DFT-LDA gives HfCo2 (Fd-3m) (at 12 GPa) a lowest optical phonon at the zone centre (negative if imaginary) of 110.8 cm⁻¹.

PET-OMat-S (machine-learned potential) predicts that Ga<sub>6</sub>N<sub>5</sub>P (P3m1, No. 156) has a lowest optical phonon at the zone centre (negative if imaginary) of 60.97 cm⁻¹.

SevenNet-0 (machine-learned potential) predicts that GeSi5 (P2/m) (at 1 GPa) has a lowest optical phonon at the zone centre (negative if imaginary) of 89.30 cm⁻¹.

GGA-PBEsol gives F<sub>4</sub>FeMg (Cmmm, No. 65) (uniaxial strain ∥ [001]: -1.5%) (remark: doubtful) a lowest optical phonon at the zone centre (negative if imaginary) of -49.18 cm⁻¹.

PET-OMAD-S (machine-learned potential) gives SnSi3CGe3 (Cm) a lowest optical phonon at the zone centre (negative if imaginary) of 49.80 cm⁻¹.

GGA-PBEsol predicts that In<sub>4</sub>NSb<sub>3</sub> (P-4m2, No. 115) has a lowest optical phonon at the zone centre (negative if imaginary) of 23.79 cm⁻¹.

GGA-PBE predicts that O<sub>8</sub>Si<sub>2</sub>SnTi (Pmmm, No. 47) has a lowest optical phonon at the zone centre (negative if imaginary) of -140.2 cm⁻¹.

PET-OMAD-S (machine-learned potential) predicts that HfW (Pm-3m, No. 221) (under biaxial strain of +2.4% in the (110) plane, other dimensions fixed) has a lowest optical phonon at the zone centre (negative if imaginary) of 150.2 cm⁻¹.

GGA-PBEsol gives ScCu2 (I4/mmm) (at 15 GPa) a lowest optical phonon at the zone centre (negative if imaginary) of 202.1 cm⁻¹.

GGA-PBEsol gives O<sub>2</sub>Ti (P2<sub>1</sub>/c, No. 14) (with the lattice vectors of HfO<sub>2</sub>) (remark: doubtful: a control may not isolate what it is meant to, or may not be quite as described) a lowest optical phonon at the zone centre (negative if imaginary) of 22.59 cm⁻¹ and a mean electronic relative permittivity of 6.632. As measured, unstrained O2Ti (P42/mnm) has an electronic permittivity of 6.34 (average over crystal directions).

PET-OMat-S (machine-learned potential) predicts that ScInN2 (P4/mmm) (+3.6% uniaxial strain along [110], other dimensions held) has a lowest optical phonon at the zone centre (negative if imaginary) of -86.43 cm⁻¹.

rev-vdW-DF2 predicts that PdPtSi (F-43m, No. 216) has a lowest optical phonon at the zone centre (negative if imaginary) of 173.6 cm⁻¹.

PET-OMat-S (machine-learned potential) gives SnSrHf2O6 (P4/mmm) (at 3 GPa) a lowest optical phonon at the zone centre (negative if imaginary) of -141.2 cm⁻¹.

SevenNet-l3i5 (machine-learned potential) predicts that Ni<sub>2</sub>OsSi (Fm-3m, No. 225) has a lowest optical phonon at the zone centre (negative if imaginary) of -28.38 cm⁻¹.

PET-MAD-S 1.6 (machine-learned potential) gives AgSn2As2 (R-3m) a lowest optical phonon at the zone centre (negative if imaginary) of 47.69 cm⁻¹.

GGA-PBE predicts that HfO<sub>4</sub>V (I4<sub>1</sub>md, No. 109) has a lowest optical phonon at the zone centre (negative if imaginary) of 89.48 cm⁻¹.

MACE-MPA-0 (machine-learned potential) predicts that HfO<sub>8</sub>SiSn<sub>2</sub> (Cmm2, No. 35) has a lowest optical phonon at the zone centre (negative if imaginary) of 107.4 cm⁻¹.

GGA-PBEsol predicts that ordered Ga<sub>0.5</sub>Al<sub>0.5</sub>N (P3m1, No. 156) (under biaxial strain of +2% in the (0001) plane, other dimensions fixed) has a lowest optical phonon at the zone centre (negative if imaginary) of 184.2 cm⁻¹.

MACE-MPA-0 (machine-learned potential) gives Au<sub>2</sub>Pd<sub>2</sub>SbSn (Pmm2, No. 25) (remark: doubtful: it relaxed to a cell whose proportions differ from the given one's by over 8%) a lowest optical phonon at the zone centre (negative if imaginary) of -41.62 cm⁻¹.

LAK gives zinc-blende CdO (under biaxial strain of +1.5% in the (001) plane, other dimensions fixed) (remark: doubtful: the differences between the cells may be largely numerical noise or rounding) a lowest optical phonon at the zone centre (negative if imaginary) of 304.5 cm⁻¹.

PET-MAD-S 1.6 (machine-learned potential) gives BInP<sub>2</sub> (P3m1, No. 156) a lowest optical phonon at the zone centre (negative if imaginary) of 96.83 cm⁻¹.

PET-MAD-S 1.6 (machine-learned potential) predicts that C<sub>3</sub>Si<sub>2</sub>Sn<sub>3</sub> (P3m1, No. 156) has a lowest optical phonon at the zone centre (negative if imaginary) of 61.75 cm⁻¹.

PET-OMat-S+D3(BJ) (machine-learned potential) predicts that ordered In<sub>0.5</sub>Ga<sub>0.5</sub>S (P-3m1, No. 164) has a lowest optical phonon at the zone centre (negative if imaginary) of 21.97 cm⁻¹.

GGA-PBEsol gives AuScZn<sub>2</sub> (Fm-3m, No. 225) (with the lattice vectors of AuAgZn<sub>2</sub>) a lowest optical phonon at the zone centre (negative if imaginary) of 129.2 cm⁻¹.